Computed values

[HSE06 hybrid DFT] Al2Si2O7 [#12]: net moment = 0.0 μB/atom
[r2SCANh] Cu2CdO4 [#88]: net moment = 0.0 μB/atom
[r2SCAN meta-GGA] Hf2B3 [#63]: density = 11.67 g/cm³, energy above competing phases = 7 meV/atom, cohesive energy = 7.21 eV/atom, states at Fermi level = 0.23 per eV per atom
[r2SCAN meta-GGA] CaSn3 [#221]: volume = 27 Å³/atom; vs measured: volume 26.49 Å³/atom (diffraction)
[r2SCAN, for the best-conducting or the mean polarisation] Hf3C2As [#194] (remark: above a zero of ε1 at 1.33 eV that is too damped to count): energy of the lowest plasmon for the best-conducting or the mean polarisation = 20.93 eV
[r2SCAN's bands fitted to HSE06's (with spin-orbit coupling)] Zn3BeTe4 [#121], temperature: 900, bands: hse06, carriers: holes, doping: 19: band gap of the bands used, in HSE06 with spin-orbit coupling = 2.49 eV
[r2SCAN meta-GGA] ThRu3C [#221]: energy of formation = -0.3 eV/atom
[HSEsol] antifluorite sodium monoxide: net moment = 0.0 μB/atom